DFT results

DFT-PBEsol run on KC [Immm], (100) surface, 11.7 Å film finished: electron affinity χ = 0.87 eV
vdW-DF-cx run on (001)-oriented rutile tin(IV) oxide surface, 8.0-Å-thick slab finished: E_vac − E_VBM = 6.26 eV [expt.: SnO2 (rutile, P42/mnm): ionisation energy = 8.5 eV]
EAM (force field) run on palladium finished: Voigt-Reuss-Hill Poisson ratio ν_VRH = 0.383, isotropic aggregate VP = 4.659 km/s, transverse sound velocity vt of the polycrystalline aggregate = 2.028 km/s, elastic Debye temperature θD = 278.2 K [expt.: Poisson's ratio = 0.394 (fcc), longitudinal speed of sound = 4.68 km/s (polycrystal), transverse speed of sound = 1900 m/s (fcc), Debye temperature = 274 K (low-temperature value)]
DFT (LDA) run on rock-salt barium monotelluride, H_{i}^0 center, supercell of 32 atoms (remark: doubtful) finished: max. atomic spin moment ms = 0.313 μB
DFT-PBE run on CaAlSi, (11-20) film, ≈10-Å-thick layer, indices in the ordered crystal's lattice basis finished: work function Φ = 4.09 eV
DFT-PBEsol run on Zn4SeSTe2 [P-42m] finished: density = 5.377 g/cc, average nearest-neighbor distance = 2.443 angstrom, mean Se–neighbor distance (4 nearest neighbors) = 2.475 angstrom, mean S–neighbor distance (4 nearest neighbors) = 2.377 angstrom
LAK run on (100)-oriented NbVO5 surface [Pmn21, #31], 9.3-Å-thick slab finished: E_vac − E_VBM = 7.15 eV
DFT-PBE run on (110)-oriented zinc-blende cadmium(II) selenide surface [F-43m, #216], 4.4-Å-thick slab finished: average nearest-neighbor distance = 2.603 angstrom, geometric slab thickness excluding atomic radii = 2.623 angstrom, shortest interatomic distance = 2.603 angstrom